Simulation summary

trigonal Ru3TiAl2 in No. 164 | PET-OMat-S (machine-learned potential) | cell volume per atom: 13.9 Å³/atom
monoclinic SnPb2HgSeTe3 in No. 6 | SevenNet-0 (machine-learned potential) | cell volume per atom: 33.2 Å³/atom
YLu3O6 in Cm | DFT-r2SCAN | cell volume per atom: 12.9 Å³/atom
rhombohedral Li3InGa in No. 160 | PET-OMAD-S (machine-learned potential) | cell volume per atom: 16.6 Å³/atom
LaY in P-6m2 | SevenNet-0 (machine-learned potential) | cell volume per atom: 34.9 Å³/atom
monoclinic SnGeSiN4 in No. 11 | DFT-PBEsol | cell volume per atom: 13.0 Å³/atom
trigonal PbSiC2 in No. 156 | DFT (LDA) | cell volume per atom: 14.0 Å³/atom
orthorhombic Ti2Pd3 in No. 63 | MEAM (force field) | cell volume per atom: 15.3 Å³/atom [experimental value: volume = 15.33 Å³/atom (diffraction)]
tetragonal ordered AlP0.5As0.5 in No. 115 | GFN1-xTB (tight binding) | cell volume per atom: 21.4 Å³/atom
cubic Mg3As2 in No. 224 | PW91 | cell volume per atom: 23.9 Å³/atom [experimental value: volume = 22.70 Å³/atom (diffraction)]
monoclinic Cd6S4TeSe in No. 8 | optB88-vdW | cell volume per atom: 23.0 Å³/atom
monoclinic ordered RuGe0.5Si0.5 in No. 4 | PET-OMat-S (machine-learned potential) | cell volume per atom: 14.0 Å³/atom
tetragonal CuGaSeS in No. 123 | DFT-r2SCAN | cell volume per atom: 17.0 Å³/atom
fcc Pd | r2SCAN+SOC | cell volume per atom: 14.9 Å³/atom [experimental value: volume = 14.71 Å³/atom (diffraction)]
wurtzite CdSe | DFT-PBEsol | cell volume per atom: 28.7 Å³/atom [experimental value: volume = 28.05 Å³/atom (diffraction)]
GeZnSnO4 in Imma | DFT-PBEsol | cell volume per atom: 12.8 Å³/atom